First-principles data

Al$_{2}$Sn intermetallic [Fm$\bar{3}$m] / PBEsol / enthalpy of formation: 0.3 eV per atom
diamond cubic tin, (001)-plane biaxial strain: +1%, cell clamped out of plane / PBEsol / mean distance to the closest neighbouring atom: 2.847 Å / shortest Sn–X distance (X in the first shell): 2.847 Å / distance from Sn to its farthest first-shell neighbor: 2.847 Å
NaCl-type scandium monosulfide / PBEsol / length of lattice vector a: 5.143 Å / density: 3.760 g/cm^3 / mean distance to the closest neighbouring atom: 2.572 Å / mean interatomic distance between sulfur and its 6 nearest neighbouring atoms: 2.572 Å; vs expt.: a = 5.19 Å (NaCl type, 298 K), density 3.66 g/cm³ (NaCl type, 298 K)
yttrium aluminum nitride (YAlN$_{2}$) [P3m1], at a pressure of 6 GPa / HSE06@PBE / computed energy gap: 3.0 eV
ordered Ga$_{0.5}$Al$_{0.5}$Sb [P$\bar{4}$m2] / LDA / mean atomic volume: 28 A^3/atom
antiperovskite Sc3InC [Pm-3m] / PBEsol (remark: without LO-TO splitting) / highest-frequency Γ mode without LO–TO splitting: 451 cm^-1
diplatinum silicide [I4/mmm], biaxial ε$_{∥}$ = +1%, (001) plane / PBEsol / phonon-limited basal-plane resistivity at 300 K: 5.069 micro-ohm cm / c-axis resistivity due to electron-phonon scattering at 300 K: 4.068 micro-ohm cm / electron-phonon coupling strength λ: 0.289 / electron MFP at 300 K: 34.47 nm; vs expt.: Pt2Si (I4/mmm): resistivity 35.2 μΩ cm (film, 295 K, four-point probe)
Ca2PdO3 [Immm] / LDA (remark: doubtful: the gap is so narrow that the bands may be crossed or inverted) / computed minimum direct band gap: 0.578 eV
PtAgCu2 [I-4m2] / r2SCAN / lowest zone-centre optic mode frequency (negative when imaginary): 128.2 cm^-1
Mg2Si [Fm-3m], -2.25% biaxial strain in the (001) plane, other dimensions held / PBEsol / E$_{strained}$ − E$_{unstrained}$: 10.06 meV atom⁻¹ / mean in-plane stress (negative in compression): -3.566 GPa
ZrTe [P-6m2], -1.2% uniaxial strain along [0001] / PBE / average band velocity magnitude at E$_{F}$: 2.972 10⁵ m/s / E$_{strained}$ − E$_{unstrained}$: 1.433 meV atom⁻¹ / σ$_{uniaxial}$ (tensile > 0): -1.473 GPa
vacancy-ordered double perovskite cesium tin(IV) chloride, biaxial ε$_{∥}$ = -1%, (001) plane / PBEsol (remark: without LO-TO splitting) / highest-frequency Γ mode without LO–TO splitting: 295 cm^-1; vs expt.: unstrained Cs2SnCl6 (vacancy-ordered double perovskite, Fm-3m): highest zone-centre phonon 308 cm⁻¹ (powder, Raman spectroscopy)